DFT results

At the Boltzmann equation in r2SCAN, with Lu's mass set to 45 level, LuCuO₂ (R3̄m, rhombohedral) (temperature: 300, mass of: Lu, mass: 45.0) shows a relative coherence contribution to the lattice thermal conductivity at 300 K (BTE, r2SCAN, one element's mass changed) of 0.66 %, a Γ_4ph/Γ_total of heat-carrying phonons at 300 K (r2SCAN, BTE, mass of one element changed) of 13.5 %, a phonon MFP at 50% κL accumulation at 300 K from the r2SCAN BTE with the atomic mass of one element modified of 79.5 nm, a BTE-calculated LTC along the a axis at 300 K using r2SCAN with one element assigned a different mass of 19.72 W/m·K, a κL along b at 300 K (r2SCAN, phonon BTE, modified mass for one element) of 19.72 W/m·K and a phonon thermal conductivity in the c direction at 300 K from the BTE with r2SCAN force constants and one element assigned a different mass of 25.71 W/m·K.
According to r²SCAN, the (111) facet of FeSi-type osmium monosilicide (P2₁3, cubic) (remark: may be polar) has a surface formation energy of 2.54 J/m².
At the r²SCAN level, the (224̄1) facet of Ba₃Ag₃Au₂ (P6̄2m, hexagonal) shows a surface formation energy of 0.55 J/m².
According to r²SCAN, the (110) facet of Sr₂Rh₂Al (C2/c, monoclinic) has a workfunction of 2.43 eV.
According to time-dependent r2SCAN, Ti₂CuAl₅ (Pbam, orthorhombic) has an energy of the dominant peak in the electron energy-loss spectrum from time-dependent DFT of 16.9 eV.
At the r²SCAN level, the (11-26) surface of LiNbO3-type ZnTiO3 (R3c) shows a surface formation energy of 1.30 J/m².
According to r²SCAN, the (111) facet of Sc₂PtGe (Amm2, orthorhombic) has a surface formation energy of 1.19 J/m².
Measurements on PbTiO3 (P4mm) find a Young's modulus of 81 GPa (298 K). According to PBEsol, tetragonal perovskite PTO has a G-modulus of 41 GPa and a tensile modulus of 104 GPa.
According to HSE06, Rb2Pt(CN)4 (Imma) has a calculated E_gap of 3.82 eV.
In the lab, WB2 (P63/mmc) shows a volume of 8.91 Å³/atom (diffraction). According to r²SCAN, hP12-tungsten diboride has a cell volume per atom of 9.1 Å³ per atom.
According to strained cells' stresses (r2SCAN), LiSbTeO₆ (R3, rhombohedral) (temperature: 600, bands: hse06, carriers: electrons, doping: 19) has a longitudinal modulus M passed to AMSET of 280 GPa.
According to r²SCAN, Bi₂OF₄ (C2/c, monoclinic) has a total magnetic moment per atom of 0.00 Bohr magnetons per atom.
At the r²SCAN level, the (0001) facet of KPd₂Se₃ (R3̄m, rhombohedral) shows a surface formation energy of 0.16 J/m².
According to ensemble Monte Carlo (on r2SCAN's valleys corrected by HSE06, with an input set by hand), In₂AlP₃ (I4̄m2, tetragonal) (bands: hse06, direction: fastest, kelvin: 600, field: 100, length: 50, height: 0.02) (remark: with an input chosen by hand) has a μe along the field (Monte Carlo, 600 K) of 160 cm² V⁻¹ s⁻¹.
According to r2SCAN+rVV10, CoPt3Bi8 (P2/m) has a ΔEf of -0.16 eV per atom.
At the HSE06 level, CuMg₂InSe₄ (Pmn2₁, orthorhombic) shows a cell volume per atom of 25.7 Å³ per atom.
According to r2SCAN+rVV10, CsSb₂F₇ (C2/c, monoclinic) has a compression modulus of 23 GPa.
At the r²SCAN level, Ti₃TaC₄ (Pm3̄m, cubic) shows a vF (rms) of 7.15 10⁵ m/s, an ωp,a of 5.21 eV, an unscreened plasma frequency along b of 5.21 eV and a plasma frequency ωp along c of 5.21 eV.
At the r2SCAN+rVV10 level, ordered CdSe₀.₂S₀.₈ (Cmc2₁, orthorhombic) shows a ΔEf of -0.77 eV per atom.
Experiment gives GeS (Pnma) a thermal conductivity of 2 W/(m K) (single crystal, 298 K, approximate). At the Boltzmann equation in r2SCAN+rVV10 level, orthorhombic GeS (Pnma) shows an off-diagonal fraction κOD/κL at 300 K (BTE, r2SCAN) of 3.41 %, a maximum-to-minimum directional phonon thermal conductivity ratio at 300 K from vdW-corrected r²SCAN of 5.81, a lattice thermal conductivity along the least conductive direction at 300 K (BTE, r2SCAN) of 1.90 W/m·K, a mean phonon Γ/ω (r2SCAN+vdW, 300 K) of 1.2 % and a r2SCAN BTE lattice thermal conductivity at 300 K, averaged over x, y and z of 5.73 W/m·K.
At the r2SCAN+U level, SnVO₄ (I4₁md, tetragonal) shows a total magnetic moment per atom of 0.00 Bohr magnetons per atom.
According to phonons alone in r2SCAN, at 300 K, CaTiPd₆ (P4/mmm, tetragonal) has an electron MFP at 300 K (r²SCAN, incl. SOC correction if any) of 8.7 nm and a r2SCAN electron-phonon resistivity at 300 K, SOC-corrected where applicable of 24.74 μΩ·cm.
According to derived from AMSET without the carriers' screening of phonons (r2SCAN's bands fitted to HSE06's, with spin-orbit coupling), and from the phonons' Boltzmann equation (r2SCAN), cadmium cyanamide (R3̄m, rhombohedral) has a p-type zT_max at 900 K with κ_lat extrapolated from 300 K of 0.569.
According to G₀W₀@r2SCAN, with spin-orbit coupling where it matters, averaged at 300 K, over all directions, ordered PbSe₀.₅S₀.₅ (R3̄m, rhombohedral) has an average hole effective mass (G0W0) of 0.099 m₀.